DFT results

Within DFT-PBE, orthorhombic LiEuSb (#62) is found to have a formation energy per atom of -0.97 eV per atom. Within DFT-r2SCAN, tetragonal Pb2Th3O8 (#139) is found to have a formation energy per atom of -3.27 eV per atom. orthorhombic Ti3NiAl5 (#74) was studied in DFT-r2SCAN, where its net magnetization equals 0.24 μB/atom. Within r2SCAN+U, SrNiSi2O6 (C2/c) is found to have a density of 4.32 g/cm3 and an E_compound − E_competing phases of -2 meV atom⁻¹. cubic Cu3Ir4O12 (#204) (double counting: fixed, kelvin: 600) was studied in PBEsol+DMFT at 600 K with a fixed double counting, paramagnetic, where its E_g (DMFT, paramagnetic) equals 0.0 eV, its DMFT mass renormalization equals 1.2, its Sommerfeld coefficient γ per formula unit from DMFT equals 46.8 mJ/(mol K²), its maximum persistent local magnetic moment along one axis in the paramagnetic state (DMFT) equals 0.3 Bohr magnetons and its largest DMFT instantaneous local moment m_inst along the spin quantisation axis equals 0.85 Bohr magnetons. Within DFT-PBE, monoclinic HoAu3 (#12) is found to have a volume of 20.0 Å³ per atom. When HoAu3 (Pmmn) is measured, the volume is 19.13 Å³/atom (diffraction). Within r2SCAN+U, rhombohedral GaMoO3 (#155) is found to have a net magnetization of 0.00 μB/atom. Within DFT-r2SCAN, Cs2YF6 (Fm-3m) is found to have a density of 3.92 g/cm3, an E_compound − E_competing phases of 183 meV atom⁻¹, an atomisation energy per atom of 4.35 eV per atom and an electronic density of states at the Fermi level N(E_F) of 1.36 per eV per atom. orthorhombic Ti2CoB2 (#65) was studied in DFT-r2SCAN, where its formation energy per atom equals -0.81 eV per atom. Within DFT-r2SCAN, rhombohedral CsFe(CO3)2 (#148) is found to have a calculated energy band gap of 1.79 eV. Within an optimally tuned hybrid with spin-orbit coupling, tetragonal LaZnPO (#129) is found to have a calculated energy band gap of 1.46 eV. When it is measured, the band gap is 1.5 eV (approximate). Within DFT-HSE06, KNaHgTe2 (P2/m) is found to have a calculated minimum vertical gap between the valence and conduction bands of 1.26 eV. cubic LiMnIrSb (#216) was studied in DFT-r2SCAN, where its max. atomic moment equals 3.93 Bohr magnetons, its μ_0M equals 0.76 T and its magnitude of the spin polarization at the Fermi level equals 95 %. monoclinic PNH2F2 (#14) was studied in r2SCAN+D4, where its volume equals 11.6 Å³ per atom. Experimentally, PNH2F2 (P21/c) has a volume of 12.36 Å³/atom (diffraction). Within DFT-HSE06, orthorhombic Rb2Pt3Se4 (#69) is found to have a net magnetization of 0.00 μB/atom. Within DFT-PBE, triclinic TaSCl3 (#2) (compare: mixture) is found to have a DFT-PBE atomic volume of 33.51 Å³ per atom and a GGA-PBE formation energy E_form of -1.267 eV per atom. tetragonal Na2Ti2Bi2O (#139) was studied in DFT-r2SCAN, where its max. atomic moment equals 0.58 Bohr magnetons, its μ_0M equals 0.00 T, its magnitude of the spin polarization at the Fermi level equals 0.0 % and its energy of the lowest non-ferromagnetic order relative to the ferromagnetic state equals -24 meV per magnetic atom. Within DFT-PBE, U4Ru7As6 (Im-3m) is found to have a formation energy per atom of -0.55 eV per atom. cubic CaTl3 (#221) was studied in DFT-r2SCAN, where its formation energy per atom equals -0.29 eV per atom. Within rev-vdW-DF2, KMgSb (P4/nmm) is found to have a formation energy per atom of -0.63 eV per atom. Ba3P2Se8 (C2) was studied in HSE06 under pressure (with r2SCAN's cells and pressures), where its derivative of the minimum direct HSE06 bandgap with respect to ln V equals 3.38 eV. Within DFT-PBEsol, monoclinic La2PtSi2 (#12) is found to have a density of 7.73 g/cm3 and an electronic density of states at the Fermi level N(E_F) of 0.57 per eV per atom. Within DFT-r2SCAN, SbBO4 (I41/a) is found to have a density of 6.47 g/cm3 and an atomisation energy per atom of 5.00 eV per atom. monoclinic La2YMnO6 (#14) was studied in DFT-r2SCAN, where its density equals 6.16 g/cm3, its E_compound − E_competing phases equals 35 meV atom⁻¹ and its atomisation energy per atom equals 6.58 eV per atom. Within r2SCAN+U, tetragonal CoCl2 (#122) is found to have a formation energy per atom of -1.03 eV per atom. Measurements on CoCl2 (R-3m) find a formation enthalpy of -313 kJ/mol (298 K, assessed thermochemical data). monoclinic NaInSi2O6 (#15) was studied in DFT-r2SCAN, where its formation energy per atom equals -2.64 eV per atom. Within DFT-r2SCAN, hexagonal LiAuGa (#189) is found to have a density of 9.43 g/cm3, an atomisation energy per atom of 3.07 eV per atom and an electronic density of states at the Fermi level N(E_F) of 0.27 per eV per atom. tetragonal BiOCl (#130) was studied in DFT-r2SCAN, where its density equals 6.56 g/cm3, its E_compound − E_competing phases equals 19 meV atom⁻¹ and its atomisation energy per atom equals 3.54 eV per atom. As measured, BiOCl (tetragonal, P4/nmm) has a density of 7.72 g/cm³ (298 K). hexagonal Zr2BeAl3 (#194) was studied in DFT-r2SCAN, where its volume equals 16.6 Å³ per atom. Within DFT-PBE, tetragonal Hf2Ga (#140) is found to have a density of 11.88 g/cm3, an E_compound − E_competing phases of -8 meV atom⁻¹, an atomisation energy per atom of 5.55 eV per atom and an electronic density of states at the Fermi level N(E_F) of 0.88 per eV per atom. dolomite-type MgCd(CO3)2 (#148) was studied in a fit to the RPA's screening (on r2SCAN's bands), where its screening parameter μ equals 1.49 Å⁻¹. tetragonal CaVHO2 (#123) (transition: Néel) was studied in PBE+U linear response, mean field, where its mean-field Néel temperature T_N from linear-response theory equals 659 K.